DFT results

[HSE03] wurtzite gallium mononitride (space group No. 186): computed bandgap = 2.74 eV [observed: band gap 3.5 eV (bulk)]
[r²SCAN] In2PSb (space group R3m) (remark: doubtful: it includes the strain energy of another functional's geometry): formation energy from the elements = -0.26 eV per atom
[PBE] MnFePdNi5 (space group Amm2), -2.4% uniaxial strain along [010]: average volume per atom = 11.8 Å3/atom
[HSE06] Ge2S3Se, sheet (remark: doubtful: the step to a band edge, which was taken from another method's bands, may not hold here): computed bandgap = 0.93 eV
[WC] ordered AlP0.5As0.5 (space group No. 160): harmonic average of the effective mass of holes over crystal directions = 0.274 m0
[r²SCAN] HgCd3S2Se2 (space group No. 156), -1% (0001) biaxial strain: computed bandgap = 0.62 eV
[rev-vdW-DF2] TiNbAlC (space group P-6m2): average volume per atom = 14.1 Å3/atom
[r²SCAN] ordered In0.75Ga0.25Te (space group No. 97): average volume per atom = 32.2 Å3/atom
[PBE] ErMn6Si3P (space group P-6m2): lattice constant a = 6.914 Å, cell length c = 3.526 Å
[r²SCAN] ScIn2GaN4 (space group No. 12): mean distance between the gallium site and the 6 closest atoms = 2.195 Å
[r²SCAN] SnGeS2Se2, ultrathin sheet, uniaxially strained by +2% along a shortest lattice vector: E_strained − E_unstrained = 3.017 meV/atom, uniaxial stress (tension positive) = 1.288 N/m
[r²SCAN+rVV10] TaNb2MoCo8 (space group No. 156): electronic DOS in a window of about ±0.4 eV centered on the Fermi energy = 1.155 states/eV per atom, spin polarization near EF = -25.37 %, maximum local spin moment = 1.766 μ_B
[PET-MAD-S 1.6 (machine-learned potential)] ordered Zr0.75Hf0.25O2 (space group No. 25): average volume per atom = 11.3 Å3/atom
[PET-OMAD-S (machine-learned potential)] Ti3Mo3C2O4 (space group No. 164): lowest optical phonon frequency at Γ (imaginary shown as negative) = 71.02 cm^-1
[MACE-MPA-0 (machine-learned potential)] GeHfO4 (space group No. 113): lowest optical phonon frequency at Γ (imaginary shown as negative) = 104.6 cm^-1
[optB88-vdW] NbBiO5 (space group Cc): CBM effective mass = 0.72 m0
[MACE-MPA-0+D3(BJ) (machine-learned potential)] MgCdZnO3 (space group Cm): lowest optical phonon frequency at Γ (imaginary shown as negative) = 81.50 cm^-1
[PET-OMat-S (machine-learned potential)] InLi2F3 (space group Immm), at 4.5 GPa: average volume per atom = 11.9 Å3/atom
[PBE] NbMoTe3 (space group P21/m): mean radius of the first coordination shell around the tellurium site = 2.834 Å
[BLYP] silicon(IV) oxide (space group No. 182): average volume per atom = 16.7 Å3/atom [observed: SiO2 (P3221): volume 12.58 Å³/atom (298 K, diffraction)]
[PBE+D3(BJ)] InGaAl2O6 (space group No. 8): computed lowest direct bandgap = 2.176 eV
[r²SCAN] MoTa2 (space group No. 164), in the unit cell of NbTa2: electronic DOS in a window of about ±0.2 eV centered on the Fermi energy = 0.968 states/eV per atom
[GFN1-xTB (tight binding)] ordered MoSe1.75S0.25, ultrathin sheet: computed bandgap = 1.30 eV
[PW91] NiAs-type scandium monotelluride: average volume per atom = 25.6 Å3/atom
[PBE] CdZn5O6 (space group No. 156), +0.5% (0001) biaxial strain (remark: doubtful: the gap is so narrow that the bands may be inverted): CBM effective mass = 0.08 m0
[HSE06@PBE] Na2In2GeS6 (space group No. 9), ε_[001] = -0.8%, uniaxial: computed lowest direct bandgap = 3.344 eV [observed: unstrained Na2In2GeS6 (Cc): band gap 3.17 eV (powder, 298 K, UV-vis diffuse reflectance)]
[PBE] KScSTe (space group No. 160): formation energy from the elements = -1.47 eV per atom
[r²SCAN] Ti3Se4 (space group No. 12), [001]–[010] shear strain: +4.5%: net magnetic moment μ = 0.52 Bohr magnetons per atom
[PBEsol] CsCl-type TiZn (remark: without LO-TO splitting): maximum zone-center phonon frequency (no LO-TO splitting) = 233 cm^-1
[PBE] Li2InFeO4 (space group No. 22): net magnetic moment μ = 0.00 Bohr magnetons per atom
[PBEsol] HfTaNbN3 (space group Imm2), at 16 GPa: lattice constant a = 3.061 Å, lattice constant b = 4.339 Å, cell length c = 9.318 Å, density ρ = 13.27 g/cm3, average nearest-neighbor distance = 2.155 Å, shortest Hf–neighbor distance in the first coordination shell = 2.144 Å
[PBEsol] tungsten monosulfide (space group No. 187), in the unit cell of NbS: electronic DOS in a window of about ±0.2 eV centered on the Fermi energy = 0.848 states/eV per atom, mean Fermi velocity ⟨vF⟩ = 5.540 10⁵ m/s